Ir3Ga2Al [P4/mmm], (101) surface, 8.6 Å film; HSE06; work function Φ: 4.1 eV
ScSb [P63/mmc]; SevenNet-l3i5 (machine-learned potential); atomic volume: 26 Å³/atom; vs observed: ScSb (Fm-3m): volume = 25.14 Å³/atom (diffraction)
BaIr [P63/mmc], neutral missing Ba atom, 32-atom supercell; r²SCAN+D3(BJ)+SOC (remark: doubtful); density of states within about 0.4 eV of the Fermi energy: 0.688 states/eV per atom
Hf2Fe3Sn [P63/mmc], neutral Fe-on-Sn antisite defect, 36-atom supercell; MS-PBEl; density of states within about 0.4 eV of the Fermi energy: 0.592 states/eV per atom; degree of spin polarisation around E_F: -15.74 %; total magnetization of the cell: 30.17 μB; largest local magnetic moment (spin contribution): 2.516 μB
ZnInGeAs3 [Cm]; SOGGA; density of states within about 0.2 eV of the Fermi energy: 0.041 states/eV per atom
Rb2NaRuF6 [Fm-3m], neutral missing F atom, 30-atom cell, μ_i = μ_i(pure element); SevenNet-0 (machine-learned potential); formation energy E_f: 4.2 eV
Ca3Ag2(100) [P4/mbm], 12.0 Å slab; HSE06; density of states within about 0.2 eV of the Fermi energy: 0.563 states/eV per atom
La2AuZnSi2 [P-6m2], (11-20) surface, 10.6 Å film; HSEsol; density of states within about 0.2 eV of the Fermi energy: 0.483 states/eV per atom
WO3 [Pm-3m], Au substituting for W, 1 in 8; r2SCAN (remark: doubtful); computed widest DOS gap near the Fermi level E_F: 0.467 eV; vs observed: undoped WO3 (monoclinic): band gap = 2.6 eV (approximate value)
CaPtH4(100) [Immm], 9.6 Å slab; r2SCAN; E_vac − E_CBM: 3.5 eV
Rb2OsO4(101) [I-42m], 10.2 Å slab; sX-LDA; computed E_g: 2.0 eV
Sc3Pd4Ag [R-3m], substitutional Co impurity at the Pd site (next to 3 Ag, 6 Pd and 5 Sc), substituted fraction x = 1/16; OFR2; density of states within about 0.4 eV of the Fermi energy: 0.609 states/eV per atom
Ag2ZnF5(001) [Cmcm], 5.3 Å slab; r2SCAN; work function Φ: 6.6 eV
elpasolite Rb2KNiF6, substitutional Ba impurity at the Rb site, substituted fraction x = 1/8; AM05; density of states within about 0.4 eV of the Fermi energy: 0.465 states/eV per atom; degree of spin polarisation around E_F: 18.98 %; total magnetization of the cell: 5.157 μB; largest local magnetic moment (spin contribution): 0.995 μB
SrZn3Ga2 [P6/mmm], neutral O interstitial, 36-atom cell, μ_i = μ_i(pure element); r²SCAN+D3(BJ)-ATM (remark: doubtful: it includes the strain energy of another functional's geometry); formation energy E_f: -3.0 eV
ScO2 [C2/m], substitutional Zr impurity at the Sc site, substituted fraction x = 1/8; mBEEF; total magnetization of the cell: 1 μB; largest local magnetic moment (spin contribution): 0.242 μB
Cs2AcYTe4 [Imm2]; r2SCAN; atomic volume: 43 Å³/atom
chalcopyrite InGaSb2, substitutional Zn impurity at the In site, substituted fraction x = 1/8; PBEsol; substitution energy: 0.3 eV
KNi2Te2 [Fmmm]; LAK; density of states within about 0.4 eV of the Fermi energy: 0.971 states/eV per atom
In7GaSe5S3, Sn substituting for In (site 1 of 7) in a sheet, 1 in 14; HSE06; computed widest DOS gap near the Fermi level E_F: 1.686 eV; computed E_LUMO − E_HOMO: 0.000 eV
D022 VAl3 [I4/mmm], Mn substituting for Al (site 1 of 2), 16.7% Mn; SCAN+rVV10; density of states within about 0.4 eV of the Fermi energy: 0.464 states/eV per atom; degree of spin polarisation around E_F: -28.75 %; total magnetization of the cell: 6.009 μB; largest local magnetic moment (spin contribution): 3.631 μB
As4S3Te3, substitutional Se impurity at the Te site (6-fold site) in a sheet, substituted fraction x = 1/6; PBEsol (remark: doubtful); E_vac − E_CBM: 5.0 eV
Li2SrAsH [Cmcm]; PBEsol; atomic volume: 17 Å³/atom
LaCrS3 [Pnma]; r²SCAN+rVV10; atomic volume: 20 Å³/atom
SnPtSe4 [C2/m], two-dimensional crystal, 3-layer slab; optB88-vdW; ionization potential: 5.6 eV
Sc2ZrGaN [P4/mmm], neutral Ga vacancy, 40-atom cell; r²SCAN+SOC; density of states within about 0.4 eV of the Fermi energy: 0.550 states/eV per atom
V6Fe7 [R-3m]; r2SCAN (remark: doubtful); density of states within about 0.4 eV of the Fermi energy: 0.928 states/eV per atom; degree of spin polarisation around E_F: 10.68 %; largest local magnetic moment (spin contribution): 2.524 μB
AuCu2In4(100) [C2/m], 7.1 Å slab; PBEsol (remark: doubtful: the k-mesh, or the interpolation on it, may be too coarse); work function Φ: 4.1 eV
Ca5Pd4Ag(101) [P4/mmm], 13.7 Å slab; r²SCAN+SOC; density of states within about 0.2 eV of the Fermi energy: 0.447 states/eV per atom
rocksalt CdS [Fm-3m], substitutional Sr impurity at the Cd site, substituted fraction x = 1/16; LDA; computed E_LUMO − E_HOMO: 0.000 eV
AgCl [P42/mnm]; HSE06; computed E_g: 2.5 eV; vs observed: AgCl (Fm-3m): band gap = 3.0 eV
quartz-type GeO2(10-11), 3.4 Å slab; r2SCAN; ionization potential: 7.2 eV